Computed values

ordered Ga0.5Al0.5N (space group P3m1), -1.5% uniaxial strain along [1-100]; GW (G0W0@LDA); calculated E_g^dir 4.334 eV
cubic perovskite potassium tin triiodide, at 1.5 GPa; PBE+D3(BJ) (remark: doubtful: the gap is so narrow that the bands may be crossed or inverted); calculated E_g^dir 0.061 eV
ScInAl2N4 (space group P3m1); GGA-PBEsol; calculated E_g^dir 1.558 eV
La2YLuO6 (space group Pm); HSE; calculated E_g^dir 5.633 eV
NaCl-type sodium iodide; GGA-PBEsol; calculated E_g^dir 3.597 eV; vs observed: band gap = 5.9 eV (300 K, Tl-activated scintillator)
ordered WSe0.5Te1.5 (space group P3m1); GW (G0W0@PBEsol); calculated E_g^dir 1.281 eV
Rb3NbO8 (space group I-42m); HSE06@PBE; calculated E_g^dir 5.351 eV
SnGe7SSe7 (space group Pm), +1.5% uniaxial strain along [001]; optB88-vdW; calculated E_g^dir 0.808 eV
Pb5SnS4Se2 (space group P1), +1% biaxial strain in the (001) plane; GGA-PBEsol (remark: doubtful: the gap is so narrow that the bands may be crossed or inverted); calculated E_g^dir 0.136 eV
SnWO5 (space group Amm2); HSE; calculated E_g^dir 1.693 eV
Ga2BP3 (space group Imm2), +1.5% biaxial strain in the (001) plane; RPBE; calculated E_g^dir 1.162 eV
indium metaphosphate (space group Cc), -1.5% biaxial strain in the (001) plane, other dimensions held; GGA-PBEsol; calculated E_g^dir 4.805 eV
half-Heusler HfCoBi; r²SCAN; calculated E_g^dir 1.648 eV
beta-trisilicon tetranitride (space group P63/m); r²SCAN+D4; calculated E_g^dir 5.226 eV; vs observed: Si3N4 (cubic spinel, Fd-3m): band gap = 4.8 eV (powder, soft X-ray absorption and emission spectroscopy)
Al3NAs2 (space group I-4m2); PBE+D3(BJ); calculated E_g^dir 0.300 eV
In2GaAl3P6 (space group Cm), -1% uniaxial strain along [010]; HSE06@PBE; calculated E_g^dir 2.265 eV